First-principles data

[HSE06@PBE] Ga2AlPAs2 in I-4m2, #119: theoretical band gap = 2.10 eV
[DFT-PBEsol] Nb2ZrC3 in P-3m1, on the lattice of Hf2ZrC3: average DOS within approximately ±0.2 eV of the Fermi level = 0.325 states/eV per atom, Drude plasma energy ħω_p averaged over directions = 5.168 eV, in-plane Drude plasma frequency = 5.258 eV, Drude plasma energy ħω_p along the c axis = 4.985 eV, ρ0λ averaged over transport directions = 11.88 10⁻¹⁶ Ω m², basal-plane resistivity scaling figure of merit (ρ0λ) = 11.54 10⁻¹⁶ Ω m²
[DFT-PBEsol] CaCuO2 in P4/mmm, at 5 GPa: relative change in volume ΔV/V0 = -3.672 %
[PBEsol+D3(BJ)] berndtite (SnS2) in P-3m1, #164, ε_biax = +1% in the (0001) plane: theoretical minimum vertical band gap = 1.213 eV [lab value: unstrained SnS2 (P-3m1): smallest direct gap 2.88 eV (optical measurement)]
[PW91] BeTe in F-43m, #216: directional harmonic mean hole mass ⟨1/mh*⟩⁻¹ = 0.287 m_0
[DFT-PBE] D022-TiGa3 in I4/mmm: ΔEf = -0.37 eV/atom
[SCAN] K2PdBr4 in P4/mmm, +1% uniaxial strain along [001]: volume per atom = 33.6 Å^3/atom [lab value: unstrained K2PdBr4 (P4/mmm): volume 33.79 Å³/atom (diffraction)]
[DFT-PBEsol] LaCu2 in P6/mmm, +2.4% uniaxial strain along [0001], other dimensions held: bulk resistivity at room temperature = 17.8 uOhm cm
[AM05] ScAgSe2 in P-3m1, #164: volume per atom = 20.9 Å^3/atom
[DFT-PBEsol] Sb2AlP3 in I-4m2, #119: mass per unit volume = 4.060 g cm⁻³, average nearest-neighbor distance ⟨dNN⟩ = 2.504 angstrom, lattice parameter a = 3.814 angstrom, lattice constant c = 20.44 angstrom, avg. NN distance at the Sb site (4 neighbors) = 2.670 angstrom
[DFT-PBEsol] Hf2CuAl in Fm-3m, #225 (remark: doubtful): average DOS within approximately ±0.2 eV of the Fermi level = 0.372 states/eV per atom
[MACE-MPA-0 (machine-learned potential)] TiSe2 in I4_1/amd, #141: volume per atom = 23.2 Å^3/atom [lab value: TiSe2 (P-3m1): volume 21.80 Å³/atom (diffraction)]
[PBEsol+SOC] RuCu in P-6m2, #187: volume per atom = 12.6 Å^3/atom
[DFT-PBEsol] TaCo2Al in P4/mmm, #123, at the lattice parameters of TaRu2Al: Drude plasma energy ħω_p along the c axis = 3.392 eV, ρ0λ averaged over transport directions = 18.60 10⁻¹⁶ Ω m², basal-plane resistivity scaling figure of merit (ρ0λ) = 17.03 10⁻¹⁶ Ω m², c-axis resistivity–mean free path product = 22.82 10⁻¹⁶ Ω m²
[DFT (LDA)] KAgBr2 in P4/mmm (remark: doubtful: it includes the strain energy of another functional's geometry): mixing enthalpy with respect to Fm-3m AgBr and Fm-3m KBr = 103.0 meV/atom
[DFT-PBE] antifluorite Li2S, P = 10 GPa (remark: without LO-TO splitting): highest phonon wavenumber at q = 0 (without LO–TO splitting) = 462 cm⁻¹ [lab value: Li2S (Fm-3m) at ambient pressure: highest zone-centre phonon 373 cm⁻¹ (powder, Raman spectroscopy)]
[r²SCAN+rVV10] cubic CdTe, P = 2 GPa: theoretical band gap = 1.30 eV [lab value: CdTe (cubic, F-43m) at ambient pressure: band gap 1.45 eV]
[r²SCAN+D3(BJ)] CuZn2O3 in I4/mmm, #139: spin polarization near the Fermi level = -93.75 %, largest local spin magnetic moment μ_spin = 0.627 μB
[rSCAN] B1 RbH: directional harmonic mean hole mass ⟨1/mh*⟩⁻¹ = 0.975 m_0
[revPBE+D3(BJ)] ordered Ga0.5Al0.5N in P4/mmm, #123, uniaxial strain ∥ [110]: +1.5%, transverse dimensions constant: E_strain = 2.475 meV/atom, uniaxial stress (tension positive) = 5.805 GPa
[DFT-PBE] NaCl-type ScS: volume per atom = 17.7 Å^3/atom [lab value: volume 17.23 Å³/atom (diffraction)]
[DFT-PBEsol] CuIr in P4/mmm, #123: single-crystal elastic constant C13 = 224.5 GPa, single-crystal elastic constant C33 = 268.0 GPa, single-crystal elastic constant C44 = 114.1 GPa, polycrystalline Poisson's ratio ν (Hill average) = 0.357, aggregate compressional wave velocity VP = 4.738 km s⁻¹, transverse wave speed cT in a polycrystalline solid = 2.232 km s⁻¹
[PET-OMAD-S (machine-learned potential)] Li2PdIn in F-43m, #216: VRH shear modulus G = 18.63 GPa, Hill Young's modulus EH = 51.03 GPa, single-crystal elastic constant C11 = 73.52 GPa, single-crystal elastic constant C12 = 60.85 GPa, single-crystal elastic constant C44 = 36.91 GPa, polycrystalline Poisson's ratio ν (Hill average) = 0.369
[DFT-PBEsol] Mo2RhPt in P4mm, #99: mass per unit volume = 13.77 g cm⁻³, average nearest-neighbor distance ⟨dNN⟩ = 2.680 angstrom, lattice parameter a = 2.716 angstrom, lattice constant c = 8.011 angstrom, avg. NN distance at the Mo site (12 neighbors) = 2.769 angstrom
[DFT-PBE] beta-brass (CuZn): incompressibility = 114 GPa [lab value: bulk modulus 116.2 GPa (from measured elastic constants)]
[DFT-PBEsol] K2HF in P4/mmm: directional harmonic mean hole mass ⟨1/mh*⟩⁻¹ = 1.146 m_0, VRH shear modulus G = 14.89 GPa, Hill Young's modulus EH = 36.91 GPa, highest phonon frequency at q = 0 for the cell used in the calculation = 675.3 cm⁻¹, mixing enthalpy with respect to Fm-3m KF and Fm-3m KH = 7.148 meV/atom, polycrystalline Poisson's ratio ν (Hill average) = 0.239
[PET-OMAD-S (machine-learned potential)] antifluorite Na2S in Fm-3m, #225, ε_biax = +1% in the (001) plane: volume per atom = 23.3 Å^3/atom [lab value: unstrained Na2S (Fm-3m): volume 23.39 Å³/atom (diffraction)]
[DFT-PBEsol] ordered Mg0.5Zn0.5Se in P3m1, #156: volume per atom = 24.2 Å^3/atom
[DFT-PBEsol] rock-salt ZrN in Fm-3m, +3.6% biaxial strain in the (001) plane: basal-plane resistivity scaling figure of merit (ρ0λ) = 7.187 10⁻¹⁶ Ω m², c-axis resistivity–mean free path product = 6.451 10⁻¹⁶ Ω m², E_strain = 53.20 meV/atom, mean biaxial stress (tension positive) = 18.42 GPa
[DFT (r2SCAN)] AgAl6 in R-3, #148: average DOS within approximately ±0.2 eV of the Fermi level = 0.342 states/eV per atom
[DFT-PBEsol] face-centered cubic Au: lattice parameter a = 4.082 angstrom, mass per unit volume = 19.24 g cm⁻³, average nearest-neighbor distance ⟨dNN⟩ = 2.886 angstrom [lab value: a = 4.08 Å (fcc), density 19.3 g/cm³ (native gold)]
[optB86b-vdW] L12 PdCu3, ε_biax = +1.6% in the (001) plane: average DOS within approximately ±0.2 eV of the Fermi level = 0.371 states/eV per atom, E_strain = 2.688 meV/atom, mean biaxial stress (tension positive) = 2.040 GPa